First-principles data

Calculations on Zn2Cd2SSe2Te (#38) with Stillinger-Weber (force field) yield a Hill-averaged shear modulus GH of 31.84 GPa, an E_Hill of 81.96 GPa, a largest normal-mode wavenumber at the simulation cell's Brillouin-zone center of 403.4 cm⁻¹, an alloy formation enthalpy from the Amm2 parent compounds Cd4SSe2Te and Zn4SSe2Te of 17.39 meV/atom, a νH of 0.287 and a polycrystalline P-wave velocity of 4.441 km/s.
With optB88-vdW, we obtain for AuCuIn2Te4 (#82) a Hill-averaged shear modulus GH of 14.76 GPa, an E_Hill of 39.72 GPa, an elastic stiffness c11 of 54.97 GPa, an elastic stiffness c12 of 36.97 GPa and an elastic stiffness c13 of 36.78 GPa.
Experiment gives GeTe (R3m) a shear modulus of 20 GPa (resonant ultrasound spectroscopy at room temperature), a Young's modulus of 50.9 GPa (resonant ultrasound spectroscopy at room temperature) and a Poisson's ratio of 0.27 (resonant ultrasound spectroscopy at room temperature). Calculations on GeTe (#4) with rVV10 yield a Hill-averaged shear modulus GH of 14.07 GPa, an E_Hill of 36.21 GPa and a νH of 0.286.
Calculations on BaRh6Si4 (P-6m2) with PET-OMat-S (machine-learned potential) yield a Hill-averaged shear modulus GH of 77.80 GPa, an E_Hill of 202.1 GPa, an elastic stiffness c11 of 257.2 GPa, an elastic stiffness c12 of 107.2 GPa, an elastic stiffness c13 of 130.0 GPa and an elastic stiffness c33 of 256.7 GPa.
Calculations on ZnGa4Al5 (#10) with PET-OMat-S (machine-learned potential) yield a Hill-averaged shear modulus GH of 7.09 GPa, an E_Hill of 20.35 GPa, a νH of 0.435, a polycrystalline P-wave velocity of 3.651 km/s, a vt (polycrystal) of 1.238 km/s and a θD^el of 162.4 K.
With DFT (PBEsol), we obtain for CsC2N5 (#15) a Hill-averaged shear modulus GH of 5.71 GPa, an E_Hill of 14.80 GPa, a νH of 0.295, a polycrystalline P-wave velocity of 2.683 km/s and a vt (polycrystal) of 1.448 km/s.
Calculations on La5As3PSb (#8) with MACE-MPA-0 (machine-learned potential) yield a Hill-averaged shear modulus GH of 39.79 GPa, an E_Hill of 97.64 GPa, a largest normal-mode wavenumber at the simulation cell's Brillouin-zone center of 207.2 cm⁻¹, an alloy formation enthalpy from the C2/m parent compounds La5P4Sb and La5As4Sb of 2.168 meV/atom, a νH of 0.227 and a polycrystalline P-wave velocity of 4.386 km/s.
Calculations on Ca2CdAsBi (#36) with DFT (PBEsol) yield a Hill-averaged shear modulus GH of 22.87 GPa, an E_Hill of 57.64 GPa, a νH of 0.260, a polycrystalline P-wave velocity of 3.504 km/s and a vt (polycrystal) of 1.996 km/s.
With MACE-MPA-0 (machine-learned potential), we obtain for ReSeTe (F-43m) a Hill-averaged shear modulus GH of 37.10 GPa, an E_Hill of 96.46 GPa, an elastic stiffness c11 of 124.5 GPa, an elastic stiffness c12 of 58.39 GPa, an elastic stiffness c44 of 40.06 GPa and a νH of 0.300.
With HSE06 hybrid DFT, we obtain for BeZn3Se3S (#160) a Hill-averaged shear modulus GH of 35.55 GPa, an E_Hill of 91.11 GPa, an alloy formation enthalpy from the P-43m parent compounds BeZn3Se4 and BeZn3S4 of 7.815 meV/atom, a νH of 0.281, a polycrystalline P-wave velocity of 4.958 km/s and a vt (polycrystal) of 2.735 km/s.
Calculations on Mg2YGa4 (#15) with PET-OMat-S (machine-learned potential) yield a Hill-averaged shear modulus GH of 25.54 GPa, an E_Hill of 66.72 GPa, a νH of 0.306, a polycrystalline P-wave velocity of 4.317 km/s, a vt (polycrystal) of 2.283 km/s and a θD^el of 279.2 K.
With MACE-MPA-0 (machine-learned potential), we obtain for Ta2Ti3NbMo10 (Amm2) a Hill-averaged shear modulus GH of 66.75 GPa, an E_Hill of 183.0 GPa, a largest normal-mode wavenumber at the simulation cell's Brillouin-zone center of 258.8 cm⁻¹, an alloy formation enthalpy from the I4/mmm parent compounds TaNb2Mo5 and TaTi2Mo5 of -4.058 meV/atom, a νH of 0.371 and a polycrystalline P-wave velocity of 5.714 km/s.
With PET-OMat-S (machine-learned potential), we obtain for Zn5S2Te3 (#119) a Hill-averaged shear modulus GH of 25.59 GPa, an E_Hill of 65.78 GPa, an elastic stiffness c11 of 94.10 GPa, an elastic stiffness c12 of 21.69 GPa, an elastic stiffness c13 of 39.37 GPa and an elastic stiffness c33 of 70.11 GPa.
With Stillinger-Weber (force field), we obtain for CdHg4STe4 (#44) a Hill-averaged shear modulus GH of 16.78 GPa, an E_Hill of 44.83 GPa, a νH of 0.336, a polycrystalline P-wave velocity of 2.986 km/s, a vt (polycrystal) of 1.484 km/s and a θD^el of 156.6 K.
With DFT (PBEsol), we obtain for Ca3MgO4 (#65) a Hill-averaged shear modulus GH of 81.13 GPa, an E_Hill of 199.4 GPa, a νH of 0.229, a polycrystalline P-wave velocity of 8.197 km/s, a vt (polycrystal) of 4.860 km/s and a θD^el of 688.6 K.
With MACE-MPA-0 (machine-learned potential), we obtain for Ta2NbCoWMo4 (#8) a Hill-averaged shear modulus GH of 92.01 GPa, an E_Hill of 247.0 GPa, a largest normal-mode wavenumber at the simulation cell's Brillouin-zone center of 241.2 cm⁻¹, an alloy formation enthalpy from the C2/m parent compounds Ta2NbW2Mo4 and Ta2NbCo2Mo4 of 28.20 meV/atom, a νH of 0.342 and a polycrystalline P-wave velocity of 5.551 km/s.
With SevenNet-l3i5 (machine-learned potential), we obtain for BeAg2SiTe4 (#82) a Hill-averaged shear modulus GH of 14.15 GPa, an E_Hill of 38.24 GPa, an elastic stiffness c11 of 57.10 GPa, an elastic stiffness c12 of 34.50 GPa, an elastic stiffness c13 of 36.97 GPa and an elastic stiffness c33 of 54.03 GPa.
Calculations on Mg3V2O8 (#166) with DFT (PBEsol) yield a Hill-averaged shear modulus GH of 64.98 GPa, an E_Hill of 165.0 GPa, an elastic stiffness c11 of 197.4 GPa, an elastic stiffness c12 of 67.84 GPa, an elastic stiffness c13 of 81.12 GPa and an elastic stiffness c33 of 222.1 GPa.
Calculations on LaIr2Ga2 (P4/nmm) with PET-OMAD-S (machine-learned potential) yield a Hill-averaged shear modulus GH of 22.01 GPa, an E_Hill of 62.68 GPa, an elastic stiffness c11 of 174.2 GPa, an elastic stiffness c12 of 110.5 GPa, an elastic stiffness c13 of 118.0 GPa and an elastic stiffness c33 of 196.3 GPa.
With MACE-MPA-0 (machine-learned potential), we obtain for LaTaGe (#129) a Hill-averaged shear modulus GH of 34.68 GPa, an E_Hill of 91.22 GPa, an elastic stiffness c11 of 123.5 GPa, an elastic stiffness c12 of 99.25 GPa, an elastic stiffness c13 of 43.67 GPa and an elastic stiffness c33 of 128.8 GPa.
With PET-OMat-S (machine-learned potential), we obtain for Tl4C2Se5S (#1) (remark: doubtful: it relaxed to a cell whose proportions differ from the given one's by over 8%) a Hill-averaged shear modulus GH of 2.72 GPa, an E_Hill of 7.09 GPa, a largest normal-mode wavenumber at the simulation cell's Brillouin-zone center of 890.4 cm⁻¹, a νH of 0.303, a polycrystalline P-wave velocity of 1.302 km/s and a vt (polycrystal) of 0.692 km/s.
Calculations on Mn9Fe3Co2Ge2 (#6) with MACE-MPA-0 (machine-learned potential) yield a Hill-averaged shear modulus GH of 61.92 GPa, an E_Hill of 158.5 GPa, a largest normal-mode wavenumber at the simulation cell's Brillouin-zone center of 266.6 cm⁻¹, an alloy formation enthalpy from the R-3m parent compounds Fe6CoGe and Mn6CoGe of 22.98 meV/atom, a νH of 0.280 and a polycrystalline P-wave velocity of 4.987 km/s.
Calculations on CuAsO2 (#5) with DFT (PBEsol) yield a Hill-averaged shear modulus GH of 27.11 GPa, an E_Hill of 66.87 GPa, a νH of 0.233, a polycrystalline P-wave velocity of 4.028 km/s, a vt (polycrystal) of 2.375 km/s and a θD^el of 319.7 K.
Calculations on FeCo4Ni2 (#160) with MEAM (force field) yield a Hill-averaged shear modulus GH of 90.96 GPa, an E_Hill of 239.9 GPa, an elastic stiffness c11 of 333.9 GPa, an elastic stiffness c12 of 146.0 GPa, an elastic stiffness c13 of 164.8 GPa and an elastic stiffness c33 of 370.7 GPa.